Simulation summary

LaRu3Pb2 (P6/mmm); DFT (PBEsol); volume per atom 20.5 Å³/atom
TiSi$_2$O$_6$ (C2), biaxial ε$_∥$ = -1%, (001) plane; DFT (PBE); cell length a 9.364 Å; lattice parameter b 4.992 Å; unit cell dimension c 5.769 Å; volumetric mass density 2.464 g/cc; mean nearest-neighbour distance 1.650 Å; minimum distance from O to its nearest neighbors 1.628 Å
Zn2SeTe (P3m1); DFT (PBE) (remark: without LO-TO splitting); top zone-centre optical mode 199 1/cm
51R-silicon carbide; DFT (PBE); volume per atom 10.5 Å³/atom; vs experiment: volume 10.34 Å³/atom (51-layer polytype, diffraction)
gadolinium scandate (GdScO$_3$) (P3m1); SevenNet-0 (machine-learned potential); volume per atom 13.0 Å³/atom; vs experiment: GdScO3 (Pnma): volume 12.47 Å³/atom (diffraction)
HfSeO, sheet, +0.5% biaxial strain in its plane; DFT (r2SCAN); lowest zone-center optical phonon frequency (negative if imaginary) 129.9 1/cm
ordered W$_{0.5}$Mo$_{0.5}$O$_3$ (Amm2); DFT (r2SCAN); volume per atom 14.1 Å³/atom
Ba$_2$LaTaO$_6$ (C2/m); DFT (PBE); computed E$_g$^dir 3.716 eV
Ta$_2$NbN$_3$ (Imm2), (001) plane strained biaxially by +2.4%, remaining dimensions unchanged; DFT (r2SCAN); mean nearest-neighbour distance 2.099 Å; minimum distance from Ta to its nearest neighbors 2.038 Å; longest Ta bond length in the first coordination shell 2.212 Å
bcc vanadium; DFT (PBEsol); Debye temperature from elastic constants 344.0 K; vs experiment: Debye temperature 400 K (low-temperature limit)
monoclinic sodium carbonate, biaxial ε$_∥$ = +3.6%, (100) plane; DFT (PBE); conduction-band effective mass 0.61 mₑ
ordered W$_{0.75}$Mo$_{0.25}$C (Amm2), under uniaxial strain of +2.25% in the [100] direction, other dimensions fixed; PW91; density of states N(E) averaged over approximately E$_F$ ± 0.2 eV 0.176 states/eV per atom